Calculated properties

germanium (Ge), at the r²SCAN equilibrium geometry
functional: AFQMC, under hydrostatic pressure
remark: in a supercell of 8 atoms, carried to the infinite crystal by the RPA
bulk modulus B: 86 GPa
experiment: bulk modulus = 77.2 GPa (isothermal)

fluorite calcium difluoride
functional: BEEF-vdW
bulk modulus B: 69 GPa
experiment: bulk modulus = 82.7 GPa (cubic, single crystal)

Ti2AlC MAX phase (P6_3/mmc)
functional: MS2
bulk modulus B: 148 GPa
experiment: bulk modulus = 139.6 GPa (polycrystal, 298 K, resonant ultrasound spectroscopy)

magnesium aluminum oxide spinel (Fd-3m)
functional: r2SCAN, Reuss's bound at 300 K
bulk modulus B: 193 GPa
experiment: bulk modulus = 196.9 GPa (adiabatic)

half-Heusler TiNiSn (F-43m)
functional: B3LYP
bulk modulus B: 127 GPa
experiment: bulk modulus = 124.9 GPa

antifluorite dimagnesium silicide
functional: B3LYP
bulk modulus B: 55 GPa
experiment: bulk modulus = 57 GPa

nickel(II) orthosilicate (Ni2SiO4) (Fd-3m)
functional: GGA-PBEsol
bulk modulus B: 222 GPa
experiment: bulk modulus = 214 GPa (γ (spinel), 298 K, isothermal)

xenotime thulium orthophosphate
functional: PBE0
bulk modulus B: 157 GPa
experiment: bulk modulus = 144 GPa (zircon, 300 K, high-pressure XRD)

β-gallia (C2/m)
functional: HSE06+D3
bulk modulus B: 188 GPa
experiment: bulk modulus = 202 GPa (β)

rock-salt EuS (Fm-3m)
functional: HSE06+D3
bulk modulus B: 56 GPa
experiment: bulk modulus = 60 GPa

CeCu2Si2 (I4/mmm)
functional: LDA
bulk modulus B: 138 GPa
experiment: bulk modulus = 112 GPa (powder, synchrotron X-ray equation of state in a diamond-anvil cell)

LiF (Fm-3m)
functional: PET-OMat, Reuss's bound at 300 K, on a structure that the potential relaxed and DFT didn't
bulk modulus B: 58 GPa
experiment: bulk modulus = 65 GPa (isothermal, static compression)

PdCrO2 delafossite
functional: optB88-vdW
bulk modulus B: 174 GPa

Zr2InC MAX phase
functional: SCAN
bulk modulus B: 129 GPa
experiment: bulk modulus = 127 GPa (211 MAX phase, hexagonal, powder, high-pressure XRD in DAC)

titanite-type CaSi2O5 (C2/c)
functional: MS2, Reuss's bound, as under hydrostatic pressure
bulk modulus B: 170 GPa
experiment: bulk modulus = 178.2 GPa (titanite A2/a, isothermal, A2/a phase stable above about 0.2 GPa, K' fixed at 4, high-pressure X-ray diffraction)

skutterudite rhodium triarsenide
functional: RPBE
bulk modulus B: 109 GPa
experiment: bulk modulus = 130 GPa (skutterudite)

strontium metagermanate (SrGeO3) (Pm-3m)
functional: RPBE
bulk modulus B: 142 GPa
experiment: bulk modulus = 194 GPa (powder X-ray diffraction in a diamond anvil cell)

wolframite-type magnesium tungsten oxide
functional: r2SCAN+rVV10, under hydrostatic pressure
bulk modulus B: 154 GPa
experiment: bulk modulus = 144 GPa (single crystal, high-pressure single-crystal diffraction of Macavei and Schulz)

C15 TaV2 (Fd-3m)
functional: AM05
bulk modulus B: 211 GPa
experiment: bulk modulus = 194 GPa (resonant ultrasound spectroscopy)

cobalt monophosphide (CoP) (Pnma)
functional: MS2
bulk modulus B: 190 GPa

siderite (ferrous carbonate)
functional: B3LYP
bulk modulus B: 111 GPa
experiment: bulk modulus = 117 GPa (calcite structure, powder, 300 K, high-pressure XRD)

fluorite cadmium(II) fluoride (Fm-3m)
functional: PBEsol, Reuss's bound at 300 K, on the crystal relaxed again in that
bulk modulus B: 99 GPa
experiment: bulk modulus = 106 GPa

monoclinic CuMnO2
functional: r2SCAN+D3, Reuss's bound, as under hydrostatic pressure
bulk modulus B: 117 GPa
experiment: bulk modulus = 116 GPa (monoclinic distorted delafossite, powder, synchrotron XRD in diamond anvil cell)

grossular garnet Ca3Al2Si3O12
functional: PET-OMat, Reuss's bound at 300 K, on a structure that the potential relaxed and DFT didn't
bulk modulus B: 146 GPa
experiment: bulk modulus = 168.4 GPa (grossular, garnet, single crystal, 298 K, adiabatic, 99 mol% grossular)